Crystal	Symmetry	Method	Remark	Result	experimental value
La₂Pd₄As₃Te	P-4m2	r²SCAN	-	(ρλ)_max (worst transport axis) 24.9 ×10⁻¹⁶ Ω m²	-
AgAu₁₂Al₆	R-3	r²SCAN	-	(ρλ)_max (worst transport axis) 18.2 ×10⁻¹⁶ Ω m²	-
Ba(OH)I	Pnma	r²SCAN shifted to the HSE06 gap + spin-orbit coupling	-	n∞ 1.87; high-frequency dielectric constant 3.50; RI at 589 nm 1.92; birefringence in the long-wavelength limit 0.037; Δn(589 nm) 0.042; Abbe coefficient 29	-
Cs₄SrCa₃Br₁₂	Im-3m	HSE06	-	calculated E_gap 5.62 eV	-
C₆H₅N₃O₄	P-1	r²SCAN+rVV10	-	cell volume per atom 9.7 Å³ per atom	volume = 10.06 Å³/atom (85 K, diffraction)
CaMn₂Sb₂	P-3m1	HSE06	-	calculated lowest direct bandgap 1.94 eV; calculated electronic band gap Eg with SOC included 0.74 eV	-
ScNiCuSn	F-43m	r²SCAN	-	N(EF) 0.38 per eV per atom	-
Hf₃CBi₂	Immm	r²SCAN+rVV10	metallic, and in good metals electrons carry most of the heat	K/μ 1.65; longitudinal wave velocity 3.00 km/s; shear sound velocity 1.74 km/s; mean sound velocity vm 1.93 km/s; TD 204 K; κL,min 0.45 W/(m·K)	-
Ca₄PtCu₃	Pmm2	r²SCAN	-	(ρλ)_max (worst transport axis) 37.4 ×10⁻¹⁶ Ω m²	-
Ag₂ZnF₅	Cmcm	r²SCAN	-	formation energy from the elements -1.69 eV/atom	-
V₂(PO₄)₃	P-1	r²SCAN+U	-	number of electrons in occupied 3d states per V atom 2.8; occupied V 3d band center relative to the valence band maximum -4.61 eV; number of electrons in occupied 3p states per P atom 1.0; occupied P 3p band center relative to the valence band maximum -6.19 eV; number of electrons in occupied 2p states per O atom 4.9; occupied O 2p band center relative to the valence band maximum -3.98 eV	-
Ca₃BeON₂	P4/mmm	r²SCAN	-	DOS effective mass md* of the conduction band 0.40 m0; NC (300 K) 6.4e+18 cm^-3; energy offset of the second conduction band from the first 0.51 eV; hole effective mass mp* 0.99 m0; hole DOS mass mdh 2.0 m0; effective DOS Nv (T = 300 K) 6.9e+19 cm^-3	-
LaNiRhZn	R3m	r²SCAN	-	number of electrons in occupied 5d states per La atom 2.2; centroid of the occupied La 5d PDOS (EF = 0) -2.44 eV; number of electrons in occupied 4f states per La atom 0.2; centroid of the occupied La 4f PDOS (EF = 0) -1.78 eV; number of electrons in occupied 3d states per Ni atom 8.9; centroid of the occupied Ni 3d PDOS (EF = 0) -1.61 eV	-
V₃Cr₂Ga	P4/mmm	r²SCAN	-	ε2^inter(3 eV) 30; ε2^inter(5 eV) 9.8	-
TiNbRhIr	I-4m2	r²SCAN	-	(ρλ)_max (worst transport axis) 9.12 ×10⁻¹⁶ Ω m²	-
Y₆Bi₃SbSe₂	C2/m	r²SCAN+rVV10	-	Vzz at the Sb nucleus -3.12 ×10²¹ V/m²; electric field gradient asymmetry η at the antimony nucleus 0.16; magnitude of e²qQ/h at the Sb site 41.0 MHz; highest pure quadrupole resonance frequency of antimony 12.2 MHz; Vzz at the Se nucleus -2.13 ×10²¹ V/m²; electric field gradient asymmetry η at the selenium nucleus 0.11	-